First-principles data

crystal & space group & system & method & remark & result & experiment \\
\hline
SnBiSbTe4 & - & neutral Sb vacancy in a sheet, 28-atom cell & HSEsol & - & calculated largest energy gap near the Fermi level 0.741 eV; calculated E_LUMO − E_HOMO 0.000 eV & - \\
Ge3SiO8 & P2/m & - & HSEsol & - & calculated largest energy gap near the Fermi level 3.727 eV; calculated E_LUMO − E_HOMO 3.727 eV & - \\
CdZn3O4 & P3m1 & neutral zinc antisite on the cadmium site, 32-atom cell & PBE0@PBE & - & calculated largest energy gap near the Fermi level 2.634 eV; calculated E_LUMO − E_HOMO 2.634 eV & CdZn3O4 (alloy, P63mc): band gap = 2.46 eV (film, near-band-edge luminescence) \\
NaOH (caustic soda) & Pbcm & lithium dopant on a sodium site, 1 in 8 & PBE0@PBE & - & calculated largest energy gap near the Fermi level 6.112 eV; calculated E_LUMO − E_HOMO 6.112 eV & - \\
GeSiN2O & Cm & Sb substituting for Si, 1 in 6 & DFT (PBEsol) & - & calculated largest energy gap near the Fermi level 1.465 eV; calculated E_LUMO − E_HOMO 0.356 eV & - \\
Y2TaNbO8 & C2 & neutral missing yttrium atom (site 1 of 2), 24-atom cell & HSE06 hybrid DFT & doubtful: the cell, or its vacuum, may be too small for this result & calculated largest energy gap near the Fermi level 2.279 eV; calculated E_LUMO − E_HOMO 1.342 eV & - \\
MgZnO2 & R-3m & neutral missing zinc atom, 32-atom cell & vdW-DF-C09 & - & calculated largest energy gap near the Fermi level 2.643 eV; calculated E_LUMO − E_HOMO 0.000 eV & MgZnO2 (alloy, P63mc): band gap = 4.5 eV (film) \\
HfSi3O8 & C2/m & - & mBJ & - & calculated largest energy gap near the Fermi level 5.356 eV; calculated E_LUMO − E_HOMO 5.356 eV & - \\
Cs2ReCl6 (cesium hexachlororhenate(IV)) & Fm-3m & - & HSE06 hybrid DFT & - & calculated largest energy gap near the Fermi level 2.989 eV; calculated E_LUMO − E_HOMO 2.989 eV; maximum local spin moment 2.618 Bohr magnetons & - \\
Hf2SSe3 & Pm & tellurium dopant on a selenium site (site 1 of 3), 1 in 12 & revTPSS & - & calculated largest energy gap near the Fermi level 0.441 eV; calculated E_LUMO − E_HOMO 0.441 eV & undoped Hf2SSe3 (alloy, P-3m1): band gap = 1.35 eV (300 K, optical absorption edge) \\
CsICl2 (cesium dichloroiodate) & R-3m & selenium dopant on an iodine site, 1 in 8 & PBE+D3(BJ) & - & calculated largest energy gap near the Fermi level 1.456 eV; calculated E_LUMO − E_HOMO 0.000 eV & - \\
MgCdZnO3 & P2_1/m & neutral oxygen self-interstitial, 24-atom cell & HSE06@PBE & - & calculated largest energy gap near the Fermi level 2.726 eV; calculated E_LUMO − E_HOMO 2.726 eV & - \\